CoPtNi2Si4 [Pm], -1% uniaxial strain along [001]
functional: SevenNet-l3i5 (machine-learned potential)
volume: 13 Å³ per atom

ordered Cd0.5Zn0.5Te [No. 156], +1.6% (0001) biaxial strain
functional: bond-order (force field)
volume: 31 Å³ per atom

Pb2TiO6 [No. 21]
functional: r²SCAN
volume: 24 Å³ per atom

CaTiO3 [R3m]
functional: r²SCAN
volume: 12 Å³ per atom
expt.: CaTiO3 (Pnma): volume 11.18 Å³/atom (diffraction)

NbZr3C4 [No. 166], -1% (0001) biaxial strain
functional: PBEsol
volume: 12 Å³ per atom

WMo2S6 [Cm]
functional: GFN1-xTB (tight binding)
remark: doubtful: it relaxed to a cell whose proportions differ from the given one's by over 8%
volume: 17 Å³ per atom

CaMg [Pm-3m]
functional: MACE-MPA-0 (machine-learned potential)
volume: 31 Å³ per atom

ordered Zr0.5Ti0.5H [No. 6], -0.75% (001) biaxial strain
functional: PBE
volume: 12 Å³ per atom

ordered Ca0.5Sr0.5O2 [No. 97]
functional: optB86b-vdW
volume: 13 Å³ per atom

CdGeN2 [No. 156], +2% (10-10) biaxial strain
functional: LDA
volume: 14 Å³ per atom

ordered Rb0.4K0.6Cl [No. 12]
functional: PBEsol
volume: 27 Å³ per atom

Zn5MgS6 [No. 156]
functional: MACE-MPA-0+D3(BJ) (machine-learned potential)
volume: 20 Å³ per atom

NiAs-type AlAs [P63/mmc]
functional: LDA
volume: 18 Å³ per atom
expt.: AlAs (F-43m): volume 22.67 Å³/atom (diffraction)

hexagonal VBaSe3 [No. 194], +1.5% (0001) biaxial strain
functional: MACE-MPA-0 (machine-learned potential)
volume: 25 Å³ per atom
expt.: unstrained VBaSe3 (P63/mmc): volume 24.87 Å³/atom (diffraction)

Lu3Sb3V2O14 [No. 5]
functional: PBE+U
volume: 12 Å³ per atom

PbRuO4 [P-421m], -2% biaxial strain in the (100) plane
functional: MACE-MPA-0 (machine-learned potential)
volume: 13 Å³ per atom